Calculated properties

Calculations on Hf2CH in R-3m with DFT-r2SCAN (remark: doubtful: it includes the strain energy of another functional's geometry) yield an E_form of -0.8 eV/atom.
With DFT (LDA), we obtain for AlB2P3 in Cmcm (pressure: 1 GPa) a mean atomic volume of 17 Å³/atom.
Calculations on SmNiFeSn2 in I-4m2 with DFT-PBEsol yield a mean atomic volume of 20 Å³/atom.
With optB88-vdW, we obtain for Al2AsPO8 in P222 an average electron effective mass of 0.78 m_e.
Calculations on face-centered cubic elemental tin with GFN1-xTB (tight binding) yield a ΔE with respect to the β-tin structure of -576.1 meV per atom.
With SCAN, we obtain for Mn2Ag4GaSn in R-3m a net spin moment of 1.1 Bohr magnetons per atom.
Calculations on VTa2NbO8 in Pmmm with DFT-r2SCAN yield a net spin moment of 0.2 Bohr magnetons per atom.
With DFT-PBEsol, we obtain for Fe2NCl in P3m1 a mean atomic volume of 13 Å³/atom.
With PET-OMAD-S (machine-learned potential), we obtain for ZnSiPAs in P3m1 a softest optical mode frequency at q = 0 (negative if unstable) of 73.28 cm^-1.
Calculations on FePtPd6 in P4/mmm with EAM (force field) yield a mean atomic volume of 14 Å³/atom.
With mBJ, we obtain for Cs2InGaSe4 in I-42m a calculated E_gap of 2.8 eV.
Calculations on a two-dimensional structure of BiSbSe3 (isotropic in-plane strain of +2.4%) with PBE0@PBE yield a calculated E_gap of 1.4 eV.
With DFT-PBE, we obtain for beta-trisilicon tetranitride ([11-20]–[1-100] shear strain: +2.25%) a mean nearest-neighbour distance of 1.744 angstrom, a minimum first-shell distance around Si of 1.739 angstrom and a distance from Si to its farthest first-shell neighbor of 1.752 angstrom.
With MACE-MPA-0 (machine-learned potential), we obtain for PtFeCo3Ni3 in P4mm a softest optical mode frequency at q = 0 (negative if unstable) of 113.4 cm^-1.
With DFT-r2SCAN, we obtain for YCd3 in Fm-3m a mean atomic volume of 23 Å³/atom. In experiments on it, the volume is 25.45 Å³/atom (diffraction).
Calculations on WSi2C3 in P3m1 with DFT-PBE yield an E_form of 0.1 eV/atom.
Calculations on L12 MnNi3 (uniaxial strain ∥ [111]: +2%, transverse dimensions constant) with DFT-PBE yield a mean nearest-neighbour distance of 2.521 angstrom, a minimum first-shell distance around Mn of 2.521 angstrom and a distance from Mn to its farthest first-shell neighbor of 2.555 angstrom.
With HSE06@PBE, we obtain for Al2PAs in P3m1 a calculated lowest direct bandgap of 2.923 eV.
With PET-OMat-S (machine-learned potential), we obtain for Pb2SSe in R-3m a mean atomic volume of 29 Å³/atom.
Calculations on Ti3NbO8 in P2/m with DFT-PBE (remark: doubtful) yield a DOS near E_F (about ±0.4 eV) of 0.342 states/eV per atom.
Calculations on RuCo3Ge2Si2 in Cm ((001) in-plane biaxial strain of -2%) with DFT-PBE yield a calculated E_gap of 0.0 eV.
Calculations on Sr2ZrLaO6 in Fm-3m with DFT-r2SCAN yield a calculated E_gap of 0.0 eV.
Calculations on MgZnO2 in Pmc2_1 (+3% strain applied along the [100] axis) with DFT-PBEsol yield a softest optical mode frequency at q = 0 (negative if unstable) of 101.2 cm^-1, a ⟨ε_∞⟩ of 3.793 and a long-wavelength index of refraction (isotropic average) of 1.948.
With DFT (LDA), we obtain for Mg2CdWTe6 in I4/m (remark: doubtful: it includes the strain energy of another functional's geometry) an E_form of 0.1 eV/atom.
Calculations on antimony sulphoiodide in Pnma with DFT (LDA) yield a hole effective mass (harmonic mean over directions) of 0.565 m_e.
Calculations on magnesium silicon nitride in P3m1 with DFT-HSE06 yield a calculated lowest direct bandgap of 2.733 eV. In experiments on MgSiN2 (Pna21), the smallest direct gap is 6.35 eV (film, optical transmittance).
Calculations on Co4Hf4Ge7 in I4/mmm ((001) in-plane biaxial strain of +1%) with DFT-PBE yield a strain component in the direction normal to (001) of -0.501 %.
With DFT-PBEsol, we obtain for Sn2NbTiO6 in I4mm ((001) in-plane biaxial strain of +3%) a DOS near E_F (about ±0.2 eV) of 0.326 states/eV per atom and an average in-plane normal stress (+ tensile, − compressive) of 5.274 GPa.
Calculations on rutile tin(IV) oxide in P4_2/mnm ((110) in-plane biaxial strain of -0.75%) with DFT-PBEsol (remark: without LO-TO splitting) yield a highest Γ-point phonon frequency of 749 cm^-1. As measured, unstrained SnO2 (rutile, P42/mnm) has a highest zone-centre phonon of 776 cm⁻¹ (B2g Raman).
Calculations on GeHf2O6 in C2 with DFT-PBE yield an average electron effective mass of 0.63 m_e.
Calculations on CdHgZn2S4 in P3m1 with HSE06@PBE yield a calculated lowest direct bandgap of 1.594 eV.
With PET-MAD-S 1.6 (machine-learned potential), we obtain for In2PAs in Pca2_1 a softest optical mode frequency at q = 0 (negative if unstable) of 54.14 cm^-1.